DFT results

monoclinic Ge3Si [C2/m] by GFN1-xTB (tight binding) => mean atomic volume 23.7 Å³ per atom
cubic perovskite BaFeO3, spin polarisation off by DFT-LDA => ΔE relative to the FM-initialized calculation 804.6 meV per Fe atom
hexagonal KO [P-62m] by MACE-MPA-0+D3(BJ) (machine-learned potential) => mean atomic volume 18.1 Å³ per atom [lab value: KO (Cmce): volume 19.10 Å³/atom (diffraction)]
cubic La2TiCoO6 [Fm-3m], P = 16 GPa by DFT (r2SCAN) => electronic density of states near the Fermi level (within about 0.2 eV) 0.205 states/eV per atom, spin polarization near E_F 99.98 %, maximum local spin moment 0.947 Bohr magnetons [lab value: La2TiCoO6 (P21/c) at ambient pressure: ordered moment 2.88 μB (for Co, 1.5 K, neutron powder diffraction)]
MgMnSe2 [P-4m2] by DFT (PBE) => maximum local spin moment 4.075 Bohr magnetons
MgCo4Ni2Si6 [Cmmm] by DFT (PBE) => mean atomic volume 12.0 Å³ per atom
orthorhombic CuInSSe [Pmm2], uniaxial strain ∥ [100]: -1.5% by DFT (PBEsol) => strain energy 1.117 meV atom⁻¹, uniaxial normal stress (compression negative) -0.973 GPa
monoclinic BaV3O8 [P2_1/m] by DFT (r2SCAN) => maximum local spin moment 0.950 Bohr magnetons
PbGeO2, two-dimensional (2D) nanosheet by rev-vdW-DF2 => harmonic average of the effective mass of holes over crystal directions 1.601 mₑ
zinc-blende VN by DFT (PBE) (remark: not the ground state) => ρ_calc 4.904 g/cm^3, mean nearest-neighbour distance 1.926 Å, lattice constant a 4.447 Å, shortest distance between vanadium and a neighbouring atom 1.926 Å [lab value: VN (face-centred cubic, Fm-3m): density 6.1 g/cm³]
monoclinic Ba4Co2P3Cl3 [C2/m] by DFT (PBEsol) => net spin moment 0.30 μ_B/atom
orthorhombic HfGeO4 [Pmn2_1] by MACE-MPA-0 (machine-learned potential) => bulk elastic modulus 198 GPa [lab value: HfGeO4 (I41/a): bulk modulus 242 GPa]
trigonal Mn2STe [P3m1] by MACE-MPA-0 (machine-learned potential) => ΔH_f -0.28 eV atom⁻¹
cubic NiSe [F-43m] by SevenNet-0 (machine-learned potential) (remark: doubtful: it includes the strain energy of another functional's geometry) => ΔH_f -0.30 eV atom⁻¹ [lab value: NiSe (phase not stated): formation enthalpy -14.1 kcal/mol (298 K)]
RhNi2Au2B2 [Pbam] by DFT (PBE) => net spin moment 0.00 μ_B/atom
CdZn3O4 [Cm], P1 order with 46% unlike pairs by SevenNet-0+D3(BJ) (machine-learned potential) => ΔH_f -1.35 eV atom⁻¹
rhombohedral GaAlP2 [R3m], +3.6% shear, axes [0001] and [1-100] by GFN1-xTB (tight binding) (remark: without LO-TO splitting) => highest optical phonon frequency at Γ 395 1/cm
tetragonal PbSnHgS3 [I4mm] by DFT (PBEsol) => ΔH_f -0.34 eV atom⁻¹
BiSbGa2Te6, two-dimensional (2D) nanosheet, ε_biax = +6% in plane by DFT-LDA => computed minimum direct energy gap 0.591 eV
BaSrTi2O6 [Amm2], +1% biaxial strain in the (010) plane by rev-vdW-DF2 => harmonic average of the effective mass of holes over crystal directions 1.158 mₑ
tetragonal Ti3NbN4 [I4/mmm], biaxial ε_∥ = +0.5%, (110) plane by GFN1-xTB (tight binding) => mean atomic volume 8.6 Å³ per atom
orthorhombic HfTa2TiO8 [Cmmm] by SevenNet-l3i5 (machine-learned potential) => mean atomic volume 11.9 Å³ per atom
orthorhombic Cu5NiSn2 [Amm2], biaxial ε_∥ = -3%, (010) plane by MS2 => electronic density of states near the Fermi level (within about 0.2 eV) 0.383 states/eV per atom
orthorhombic MnFePtNi [Pmmm], biaxial ε_∥ = +1.2%, (001) plane by DFT-LDA => longest Pt bond length in the first coordination shell 2.569 Å, (001) out-of-plane strain -1.165 %
In2SeS, two-dimensional (2D) nanosheet, uniaxially strained by +1.2% along a shortest lattice vector by DFT (PBE) (remark: doubtful) => E_vac − E_CBM 4.64 eV
rhombohedral BiAlS3 [R3c], P = 0.5 GPa by DFT-LDA => computed electronic band gap 1.16 eV
tetragonal TaN [I4_1md], biaxial ε_∥ = -1%, (001) plane by GLLB-SC => electron band mass 0.48 mₑ
CrVS4 [P2/m], +2% biaxial strain in the (001) plane, other dimensions held by PBE+D3(BJ) => mean nearest-neighbour distance 2.335 Å, minimum first-shell coordination distance d_min of V 2.334 Å, longest V bond length in the first coordination shell 2.355 Å
trigonal CGeSi4 [P3m1] by DFT (r2SCAN) => mean atomic volume 17.2 Å³ per atom
tetragonal In5Ga3N8 [P-4] by GFN1-xTB (tight binding) => mean atomic volume 15.4 Å³ per atom
cubic Pb2ZrTiO6 [Fm-3m], P = 7.5 GPa by MACE-MPA-0 (machine-learned potential) => mean atomic volume 13.1 Å³ per atom
SnSi3O8 [C2], -3.6% biaxial strain in the (001) plane by HSE06@PBE => computed electronic band gap 5.35 eV